How well do first-principles methods describe TiCl3 (P-31c)?

Volume. Calculations give 23.43 Å³/atom with r²SCAN+rVV10. Experiment gives 23.93 Å³/atom (diffraction).